Calculated properties

dipotassium sulfide in Fm-3m, No. 225 / r²SCAN+rVV10 / volume per atom: 33.2 Å³ per atom; vs expt.: volume = 33.65 Å³/atom (diffraction)
SbAsTeSe2 in R3m, No. 160 / r²SCAN+rVV10 / volume per atom: 26.8 Å³ per atom
magnesium tetraboride in Pnma, No. 62 / r²SCAN+rVV10 / volume per atom: 8.9 Å³ per atom; vs expt.: volume = 9.04 Å³/atom (diffraction)
TmCrF6 in Fm-3m, No. 225 / r²SCAN+U / volume per atom: 16.4 Å³ per atom
CuSi2P3 in Cc, No. 9 / r²SCAN / volume per atom: 17.8 Å³ per atom
CdFe(SO4)2 in C2/m, No. 12 / r²SCAN+U / volume per atom: 12.4 Å³ per atom
ZrCuSiAs in P4/nmm, No. 129 / r²SCAN / volume per atom: 16.2 Å³ per atom
CaCoGe2O6 in C2/c, No. 15 / r²SCAN+U / volume per atom: 12.0 Å³ per atom
Lu3Th in P63/mmc, No. 194 / r²SCAN / volume per atom: 30.3 Å³ per atom
Sc4CoNi2 in R-3m, No. 166 / r²SCAN / volume per atom: 17.4 Å³ per atom
cadmium diarsenate in Fd-3m, No. 227 / HSE / volume per atom: 10.5 Å³ per atom; vs expt.: Cd2As2O7 (C2/m): volume = 13.55 Å³/atom (293 K, diffraction)
Nowotny–Juza lithium zinc phosphide / LAK / volume per atom: 16.0 Å³ per atom; vs expt.: volume = 16.08 Å³/atom (diffraction)
RhSbTe in P213, No. 198 / r²SCAN+D4 / volume per atom: 22.1 Å³ per atom
lithium hexafluorostannate in P-31m, No. 162 / r²SCAN+rVV10 / volume per atom: 10.4 Å³ per atom
Zr2Ga in I4/mcm, No. 140 / r²SCAN / volume per atom: 20.3 Å³ per atom; vs expt.: volume = 20.39 Å³/atom (diffraction)
Ti10Ga3Sb3 in P-62m / r²SCAN / volume per atom: 17.5 Å³ per atom